MgAgAs-type hafnium nickel stannide | strained cells' levels (r²SCAN, without spin-orbit coupling) | electrons' deformation potential 1.0 eV
Tm6RuO12 (R-3) | r2SCAN | formation energy -3.37 eV/atom
sodium manganese orthosilicate (Na2MnSiO4) (Pc) | r2SCAN | largest atomic moment 3.97 μB | magnetisation 0.00 T | lead of parallel spins over the best other order -2 meV per magnetic atom
Sr2Pd (Pnma) | r²SCAN+rVV10 | density 4.87 g/cm³ | energy above competing phases 47 meV/atom | cohesive energy 3.17 eV/atom | states at Fermi level 0.36 per eV per atom
In5Bi2Te (I4/mcm) | r²SCAN+rVV10 | density 8.16 g/cm³ | energy above competing phases 79 meV/atom | cohesive energy 2.64 eV/atom | states at Fermi level 0.48 per eV per atom
MgCdGe2P4 (I-4), (1 1 0) facet | r2SCAN | surface energy 0.78 J/m2
Ba2Si3O8 (P21/c) | r²SCAN0 | volume 15.6 Å³/atom; vs measured: volume 15.64 Å³/atom (diffraction)
CaNiSiN (P4/nmm) | r2SCAN | formation energy -1.01 eV/atom